DFT results

Compound	Space group	System	measured	Functional	Remark	Result
Hf2Zr2NbN5	#166	-	-	vdW-DF2	-	formation energy -1.74 eV/atom
ScB5N6	#156	-	-	PBE	-	average volume per atom 7.1 A^3/atom
β-SiC	-	-	volume = 10.35 Å³/atom (diffraction)	PBE	-	average volume per atom 10.5 A^3/atom
Na6MnCl8	Fm-3m	+3% uniaxial strain along [110], other dimensions held	-	MACE-MPA-0 (machine-learned potential)	-	strain energy E_s 2.211 meV/atom; uniaxial normal stress (compression negative) 0.942 GPa
Ru2CuAl	#31	+3% biaxial strain in the (001) plane	-	PET-OMAD-S (machine-learned potential)	-	strain energy E_s 21.53 meV/atom; mean in-plane stress (negative in compression) 9.269 GPa
Ti2TaMoSi4	#25	-	-	SevenNet-l3i5 (machine-learned potential)	-	lowest zone-centre optic mode frequency (negative when imaginary) 66.96 1/cm
WMo3N4	#164	-1% biaxial strain in the (0001) plane	-	PBE	-	average volume per atom 10.0 A^3/atom
SnSi5C6	#157	-	-	PET-OMat-S (machine-learned potential)	-	K_0 192 GPa
YScTa2O8	#3	-1.6% uniaxial strain along [010]	-	PBEsol	doubtful	CBM effective mass 4.04 m_0
Ba4HgCdSn2	R-3m	-	-	LDA	doubtful: it includes the strain energy of another functional's geometry	formation energy -0.58 eV/atom
Pb2NbTiO6	#160	-	-	r2SCAN+rVV10	doubtful: it includes the strain energy of another functional's geometry	formation energy -2.44 eV/atom
NbWTe4	#187	-	-	rev-vdW-DF2	-	formation energy -0.24 eV/atom
WMoSe2Te2	-	sheet	-	PBE	-	lattice parameter along the a axis 3.436 angstrom; cell parameter along the b axis 5.929 angstrom; average nearest-neighbor distance 2.609 angstrom; thickness t measured between outermost atomic centres 3.776 angstrom
CoAgSi2	#31	at 3 GPa	-	PBEsol	-	D(E) averaged from about 0.2 eV below to about 0.2 eV above E_F 0.392 states/eV per atom
wurtzite SiGe	-	-	-	r2SCAN	-	average volume per atom 21.3 A^3/atom
Pt5RuGe2Si	#6	+2% biaxial strain in the (100) plane, other dimensions held	-	r2SCAN	-	D(E) averaged from about 0.2 eV below to about 0.2 eV above E_F 0.481 states/eV per atom